compound  space group  case  functional  result  measured
tetragonal MgHfF6  P4/mmm  -  PBE0  calculated least direct gap 8.27 eV; density 4.06 g/cm³; energy above competing phases 87 meV/atom  -
RbCuHgF6  F-43m  -  HSE06  calculated least direct gap 2.54 eV; density 5.26 g/cm³  -
monoclinic PbBiO2I (lead bismuth oxyiodide)  C2/m  -  HSE06  calculated least direct gap 3.09 eV  -
Si3(NH3)H3NBr6  P1  -  HSE06  calculated least direct gap 5.50 eV  -
cubic yttrium oxyfluoride  F-43m  -  r2SCAN  calculated least direct gap 6.36 eV  YOF (R-3m): band gap 7.2 eV (powder)
Li4CuAlSe4  P21/m  -  HSE06  calculated least direct gap 3.13 eV  -
cubic K2CaC4  Pn-3m  -  HSE06  calculated least direct gap 4.61 eV  -
monoclinic UTiO4  C2/c  -  r2SCAN  calculated least direct gap 0.52 eV  -
trigonal Ca3Bi6Te2Cl8  P-3m1  spin polarisation off  r²SCAN+rVV10  calculated least direct gap 1.25 eV  -
monoclinic Cr2GeO5  C2/c  -  r²SCAN+U  calculated least direct gap 2.84 eV  -
triclinic CrNbF6  P-1  -  r²SCAN+U  calculated least direct gap 1.01 eV  -
chalcopyrite silver aluminum selenide  -  -  PBE  calculated least direct gap 1.10 eV  band gap 2.55 eV
monoclinic Li4Sr3Ge2N6  C2/m  -  PBE  calculated least direct gap 2.32 eV  -
monoclinic K2C3O4F6  Cm  -  PBE0  calculated least direct gap 8.36 eV; density 1.98 g/cm³; energy above competing phases 23 meV/atom  -
double perovskite NaLa2TaO6  -  -  r2SCAN  calculated least direct gap 4.63 eV  -
Li2BeF4  I-42d  -  HSE06  calculated least direct gap 10.39 eV  -
cubic Ca2AuBi  Fm-3m  -  r2SCAN  calculated least direct gap 0.22 eV  -
TlLuF6  P-6  -  HSE06  calculated least direct gap 5.21 eV  -
Nowotny–Juza lithium zinc phosphide  -  -  r²SCANh  calculated least direct gap 2.71 eV; density 3.69 g/cm³; energy above competing phases -133 meV/atom  -
Cs2PbMo2O8  P-3m1  -  HSE06  calculated least direct gap 4.93 eV  -
orthorhombic TlLaThS4  I212121  -  r²SCAN+rVV10  calculated least direct gap 1.99 eV  -
Ruddlesden-Popper SrLa2Al2O7  I4/mmm  -  r2SCAN  calculated least direct gap 3.60 eV  -
monoclinic Ca2ScSbO6  C2/m  -  r²SCANh  calculated least direct gap 5.40 eV; density 4.67 g/cm³  -
osarsite (OsAsS)  P21/c  -  HSE06  calculated least direct gap 2.16 eV  -